compound  symmetry  case  measured  functional  theoretical electronic band gap [eV]
ZnCu$_{3}$O$_{4}$  Pm$\bar{3}$m  -  -  DFT-LDA  0.00
TiO$_{2}$  Fd$\bar{3}$m  -  TiO2 (phase not stated): band gap = 3.2 eV (pure)  PBE0  5.68
Ti$_{3}$LiO$_{4}$  Cmmm  -  -  PBE+U  0.00
wurtzite BN  -  +3% equibiaxial strain in (0001)  unstrained BN (P63/mmc): optical gap = 5.96 eV (deep-UV photoluminescence)  DFT (PBEsol)  5.24